{"formula": "ZnSnAsP", "sg": "Cc", "xc": "r2SCAN+rVV10", "volume per atom [Å^3/atom]": 23.6}
{"formula": "Sr2CdHg", "sg": "Fm-3m", "xc": "MACE-MPA-0 (machine-learned potential)", "volume per atom [Å^3/atom]": 33.3}
{"formula": "Al3Cu", "sg": "Pm-3m", "xc": "PBE", "volume per atom [Å^3/atom]": 15.2}
{"formula": "ThSiO4", "sg": "I4_1/amd", "xc": "r2SCAN+D4", "volume per atom [Å^3/atom]": 13.4, "observed": "volume 13.43 Å³/atom (diffraction)"}
{"formula": "SnGeSi6O16", "sg": "Immm", "xc": "SevenNet-l3i5 (machine-learned potential)", "volume per atom [Å^3/atom]": 8.7}
{"formula": "ThReB4", "sg": "Cmmm", "xc": "r2SCAN", "volume per atom [Å^3/atom]": 11.2}
{"formula": "GaAlS3", "sg": "Cm", "xc": "PBEsol", "volume per atom [Å^3/atom]": 18.9}
{"formula": "1T-TaS2", "sg": "P-3m1", "xc": "PBE+D3(BJ)", "volume per atom [Å^3/atom]": 18.5, "observed": "TaS2 (Fmm2): volume 35.06 Å³/atom (diffraction)"}